First-principles data

We ran PET-OMAD-S (machine-learned potential) on Ba1 Hf1 Li2 Se4 (space group I4̄2m) and found that its bulk modulus K is 33 GPa.

When Ca2Co2O5 (space group Cc) is calculated with PBE+U, the largest atomic spin magnetic moment is 2.940 Bohr magnetons.

When In2 S1 Se1 (space group P6̄m2) is calculated with r2SCAN+D3(BJ), the conduction-band effective mass is 0.15 m_e.

We ran WC on Cu1 Ga1 Mg4 (space group I422) and found that its V/N is 19 Å³/atom.

When Ir2 Ru1 Zr1 (space group P4/mmm) is calculated with GGA-PBEsol, the calculated bandgap energy is 0.0 eV.

We ran GGA-PBEsol on F6 Li2 W1 (space group P312) and found that its density of states N(E) averaged over approximately E_F ± 0.2 eV is 1.603 states/eV per atom.

When Si2GeC3 (space group Cm) (+1.6% biaxial strain in the (100) plane) is calculated with PET-MAD-S 1.6 (machine-learned potential), the V/N is 11 Å³/atom.

When Hf1 N1 V2 (space group P4/nmm) is calculated with r2SCAN-L, the formation energy per atom is -1.0 eV atom⁻¹.

We ran HSE on Sn9Si7 (space group P3m1) (at 4 GPa) and found that its density of states N(E) averaged over approximately E_F ± 0.4 eV is 0.105 states/eV per atom.

We ran PET-OMat-S (machine-learned potential) on V3Cr3RhGa (space group R3) and found that its min. optical phonon freq. at Γ (imag. as negative) is 138.5 cm-1.

We ran r2SCAN+D4 on C₃₀H₂₀ (space group P1̄) (pressurized to 2 GPa) (remark: doubtful: the cell isn't fully relaxed) and found that its reciprocal of the direction-averaged inverse hole effective mass is 5.593 m_e.

We ran GGA-PBEsol on Mg1 Pb1 S1 Se1 (space group R3m) (-2.4% [0001] uniaxial strain) (remark: doubtful) and found that its direction-averaged optical dielectric constant is 10.22 and its directionally averaged long-wavelength refractive index is 3.196.

When B2 O6 Tl1 Y1 (space group R3̄) is calculated with HSE, the formation energy per atom is -2.5 eV atom⁻¹.

When Ca3 Fe2 I2 O5 (space group I4/mmm) is calculated with SCAN, the magnetic moment per atom is 0.8 μB per atom.

We ran DFT-LDA on In5AlP4As2 (space group P3m1) (remark: doubtful: the gap is so narrow that the bands may be crossed or inverted) and found that its calculated smallest valence-to-conduction band gap at the same k-point is 0.087 eV.

When Ag3 Br6 Cl1 I2 (space group C2/m) is calculated with GGA-PBEsol, the V/N is 29 Å³/atom.

We ran GGA-PBEsol on Ba2 Bi1 Br1 (space group R3̄m) and found that its min. optical phonon freq. at Γ (imag. as negative) is 62.05 cm-1.

We ran TPSS on CsCl-type SrTe (space group Pm-3m) (at 1 GPa) and found that its calculated smallest valence-to-conduction band gap at the same k-point is 0.469 eV. Measurements on SrTe (Fm-3m) at ambient pressure find a smallest direct gap of 3.6 eV (optical spectroscopy).

When Ge1 Si3 W2 (space group Amm2) (+2.4% [100] uniaxial strain) is calculated with GGA-PBEsol, the calculated bandgap energy is 0.0 eV.

We ran rMGGAC on Ag2 Cs3 K1 Sb2 (space group Pm) and found that its conduction-band effective mass is 0.51 m_e.

When N1 Sc1 Ti2 (space group R3̄m) (constrained to the Ti₂GaN lattice) is calculated with r²SCAN, the θ_D from elastic constants is 534.4 K.

We ran vdW-DF3-opt2 on BiSeBr (bismuth selenobromide) (space group P6₃mc) and found that its formation energy per atom is -0.7 eV atom⁻¹.

When alpha-molybdenum ditelluride (+4.5% [112̄0]/[0001] shear strain) is calculated with TASK, the calculated smallest valence-to-conduction band gap at the same k-point is 1.147 eV. In experiments on unstrained MoTe2 (P63/mmc), the smallest direct gap is 1.06 eV (spectroscopic ellipsometry).

We ran PET-OMat-S (machine-learned potential) on Ge1 O8 V3 (space group Immm) and found that its V/N is 10 Å³/atom.